First-principles data

## Ge<sub>4</sub>Se<sub>3</sub>S (P-1)
HSE06 results
calculated band-gap energy: 1.45 eV
experiment: GeS0.25Se0.75 (alloy, Pnma): band gap = 1.27 eV (nanostructure, diffuse reflectance)

## Li2CuSb (F-43m)
r2SCAN results
κ<sub>ph</sub>,a (300 K, r2SCAN BTE): 3.88 W/m-K
lattice contribution to the thermal conductivity along b at 300 K (Boltzmann transport, r2SCAN meta-GGA): 3.88 W/m-K
lattice thermal conductivity along [001] at 300 K obtained by solving the BTE with r2SCAN force constants: 3.88 W/m-K
phonon mean free path at 50% cumulative lattice thermal conductivity at 300 K (BTE, r2SCAN): 11.2 nm
average LTC at 300 K excluding isotope scattering, from r2SCAN Boltzmann transport calculations: 3.93 W/m-K
fractional four-phonon contribution to the inverse lifetime of heat-carrying phonons at 300 K from Boltzmann transport theory at the r2SCAN level: 25.8 %

## Ag2SnTeS2 (Imm2)
r2SCAN results
G: 12 GPa
Young modulus: 34 GPa

## Li4Ca3Si2N6 (C2/m)
r2SCAN results
maximum directional lattice thermal conductivity at 300 K from the Boltzmann transport equation with r2SCAN: 5.04 W/m-K

## SrCu<sub>2</sub>GeSe<sub>4</sub> (Ama2)
r2SCAN results
high-frequency dielectric constant: 8.22
min ω<sub>opt</sub>(Γ): 53 cm^-1
highest zone-centre vibrational frequency including the LO shift: 284 cm^-1
1/ε<sub>∞</sub> − 1/ε_0: 0.03979

## spinel Mn2TiO4 (Fd-3m), temperature: 300, grain: 50
r²SCAN+U results
four-phonon contribution to the total scattering rate of heat-carrying phonons at 300 K (BTE, r2SCAN+U): 6.9 %
phonon mean free path at 50% cumulative lattice thermal conductivity at 300 K (BTE, r2SCAN+U): 77.9 nm
normalised phonon thermal conductivity κ<sub>ph</sub>/κ<sub>ph</sub>,bulk at grain size d = 50 nm and T = 300 K (r2SCAN+U): 46.6 %

## Ca<sub>2</sub>PbSnTe<sub>4</sub> (R-3m), temperature: 900, bands: hse06, carriers: holes, doping: 19
AMSET without the carriers' screening of phonons (r²SCAN's bands fitted to HSE06's, with spin-orbit coupling) results
hole mobility at 900 K (AMSET): 9 cm² V⁻¹ s⁻¹
AMSET hole mobility along the second-best axis at 900 K: 10 cm² V⁻¹ s⁻¹
fraction of hole scattering due to polar phonons in the pure crystal at 900 K: 99 %
polar optical phonon scattering rate of holes in the pure crystal at 900 K: 361.8 per ps
μ<sub>p</sub> from AMSET at 900 K and 10¹⁹ holes/cm³: 8 cm² V⁻¹ s⁻¹
AMSET electrical conductivity at 900 K for a hole concentration of 10¹⁹ cm⁻³: 13 S/cm

## Sb<sub>3</sub>Se<sub>4</sub>(20-3) surface (C2/m)
r²SCAN+rVV10 results
specific surface energy: 0.21 J/m^2